Simulation summary

| crystal | space group | system | functional | remark | result | measured |
|---|---|---|---|---|---|---|
| LaNa3Cl6 | R3 | - | HSE06 | doubtful | direction-averaged hole mass mh (harmonic mean) 4.761 mₑ | - |
| Ti3Si2O | C2/m | - | LDA | - | DOS within ~0.4 eV of EF 0.646 states/eV per atom | - |
| Pt3V | Pm-3m | - | PET-OMat-S (machine-learned potential) | - | volume 15.0 A^3/atom | volume 14.59 Å³/atom (diffraction) |
| rutile RuO2 | - | ε_biax = -3% in the (001) plane, all other strains zero | r2SCAN | - | DOS within ~0.2 eV of EF 0.461 states/eV per atom; strain energy Es 38.39 meV/atom; average in-plane normal stress (+ tensile, − compressive) -20.63 GPa | - |
| CuAgCa2S2F2 | P-4m2 | using the Sr2AgCuS2F2 cell parameters | rSCAN | - | CBM effective mass 0.32 mₑ | - |
| rock-salt TaC | Fm-3m | -1.6% biaxial strain in the (001) plane | rVV10 | - | DOS within ~0.2 eV of EF 0.310 states/eV per atom; average electron speed at the Fermi level 9.700 10⁵ m/s; strain energy Es 16.51 meV/atom; average in-plane normal stress (+ tensile, − compressive) -14.37 GPa | - |
| HfRu4Zn2Ge | P4/mmm | - | vdW-DF2 | - | DOS within ~0.2 eV of EF 1.074 states/eV per atom | - |
| Cu2CaSrAs2 | P-3m1 | -0.75% uniaxial strain parallel to [0001] | PET-OMAD-S (machine-learned potential) | - | strain energy Es 0.253 meV/atom; uniaxial normal stress (compression negative) -0.519 GPa | - |
| SnMnTl4F12 | R-3m | ε_biax = -0.5% in the (0001) plane | PBEsol | - | direction-averaged hole mass mh (harmonic mean) 2.436 mₑ; largest on-site spin moment 2.678 μ_B; strain energy Es 0.232 meV/atom; average in-plane normal stress (+ tensile, − compressive) -0.145 GPa | - |
| Pb3Sb2O8 | C2/m | - | r2SCAN+rVV10 | - | enthalpy of formation -1.39 eV atom⁻¹ | - |
| HfAu3NaTe4 | P-43m | ε_biax = +2.4% in the (001) plane | HSE06 | - | volume 31.9 A^3/atom | - |
| Sc3GaO6 | R3 | - | HSE06 | - | calculated band gap 6.14 eV | - |
| RuSrAs | P4/nmm | - | rVV10 | - | lowest optical-branch frequency at the BZ center (negative for an imaginary mode) 86.82 cm⁻¹ | - |
| BiFeTe | P21/c | using the FeSbTe cell parameters | r2SCAN | - | calculated band gap 0.41 eV | - |
| La2TaNbO8 | P2 | +0.75% shear strain between [100] and [010] | r2SCAN | - | CBM effective mass 2.44 mₑ | - |
| Hf4MnRu | Pmmn | - | r2SCAN | - | enthalpy of formation -0.27 eV atom⁻¹ | - |
| MoTiZr2Si4 | Pm | - | PBEsol | - | calculated band gap 0.00 eV | - |
| NiAs-type VS | - | P = 10 GPa | PBEsol | - | DOS within ~0.2 eV of EF 0.646 states/eV per atom; average electron speed at the Fermi level 4.104 10⁵ m/s | - |
| CoOsZr2 | R-3m | - | r2SCAN | not the ground state | net magnetic moment μ 0.00 μB per atom | - |
| Ta2Mg2O7 | C2/m | -1% uniaxial strain parallel to [100] | r2SCAN | - | photon energy at which the absorption coefficient reaches 10 μm⁻¹ 5.075 eV; power reflection coefficient at 589 nm 10.18 %; n(589 nm) 1.937; absorption index k at 589 nm 0.000; n(193 nm) 2.256; absorption index k at 193 nm 0.532 | - |
| U2Mo | I4/mmm | - | PBEsol | - | DOS within ~0.2 eV of EF 2.242 states/eV per atom; average electron speed at the Fermi level 2.235 10⁵ m/s | - |
| W2RuAg | P4/mmm | - | PET-OMat-S (machine-learned potential) | - | volume 15.5 A^3/atom | - |
| Sc4Sb2PSe | P4/mmm | - | r2SCAN+SOC | - | DOS within ~0.2 eV of EF 0.267 states/eV per atom | - |
| Zn3MgS2Se2 | Pmm2 | - | r2SCAN+rVV10 | doubtful: it includes the strain energy of another functional's geometry | enthalpy of formation -1.06 eV atom⁻¹ | - |